Calculated properties

* Mg2Zn2S3Se [Pm], +0.8% uniaxial strain along [010]: r2SCAN-L V/N 21.8 Å³/atom
* Mg2YPt2 [I4/mmm, #139]: DFT-r2SCAN V/N 19.8 Å³/atom
* Ga3ScO6 [R-3, #148]: DFT-PBEsol V/N 10.5 Å³/atom
* Cs2AgIrCl6 [P-3m1, #164]: PET-OMAD-S (machine-learned potential) V/N 29.0 Å³/atom
* ZrC [P6/mmm]: DFT-HSE06 V/N 13.4 Å³/atom [expt.: ZrC (Fm-3m): volume 12.98 Å³/atom (298 K, diffraction)]
* TaMo2N3 [R32, #155]: r2SCAN+rVV10 V/N 10.3 Å³/atom
* Ta2W2Cu [I4/mmm, #139]: PET-OMat-S (machine-learned potential) V/N 16.2 Å³/atom
* ZrNbSn [I4/mmm, #139]: DFT-r2SCAN V/N 21.2 Å³/atom
* RbCdBiF6 [P312, #149]: DFT-r2SCAN V/N 20.6 Å³/atom
* Zr2Ti3Ir [R-3m, #166]: MACE-MPA-0 (machine-learned potential) V/N 18.4 Å³/atom
* GaGeAs [R-3m, #166]: DFT-HSE06 V/N 23.2 Å³/atom
* KGaO2 [Pna21, #33]: MACE-MPA-0+D3(BJ) (machine-learned potential) V/N 15.6 Å³/atom [expt.: KGaO2 (Pbca): volume 15.07 Å³/atom (diffraction)]
* Fe2Si [P-3m1]: DFT (LDA) V/N 10.2 Å³/atom
* B2 VRu, +1.5% (110) biaxial strain: SevenNet-l3i5 (machine-learned potential) V/N 13.8 Å³/atom [expt.: unstrained VRu (Pm-3m): volume 13.50 Å³/atom (diffraction)]
* PdPt5 [C2/m]: DFT-HSE06 V/N 15.1 Å³/atom
* ordered MgBr0.5I1.5 [Pm, #6]: r2SCAN+D3(BJ)-ATM V/N 33.0 Å³/atom
* BaHfBi2 [R-3m], -1% biaxial strain in the (0001) plane: PET-OMat-S (machine-learned potential) V/N 34.2 Å³/atom
* ordered Ba0.5Ca0.5ZnCd [P-3m1, #164]: DFT-PBEsol V/N 26.2 Å³/atom
* hexagonal CdTe: r2SCAN0 V/N 34.8 Å³/atom [expt.: CdTe (F-43m): volume 34.01 Å³/atom (diffraction)]
* tetragonal ZrO2: r2SCAN+D3(BJ) V/N 11.2 Å³/atom [expt.: volume 11.13 Å³/atom (diffraction)]
* NbPtAl2 [P4/mmm, #123]: SCAN (remark: doubtful: it relaxed to a cell whose proportions differ from the given one's by over 8%) V/N 15.3 Å³/atom
* Bi2O2Te [I4/mmm], -1.6% biaxial strain in the (001) plane: DFT-HSE06 V/N 19.7 Å³/atom
* ZrAl3 [Pm-3m, #221], external pressure of 12 GPa: MACE-MPA-0 (machine-learned potential) V/N 15.7 Å³/atom [expt.: ZrAl3 (I4/mmm) at ambient pressure: volume 17.34 Å³/atom (diffraction)]
* NbNiPt2 [Pmmn, #59]: DFT-PBEsol V/N 14.3 Å³/atom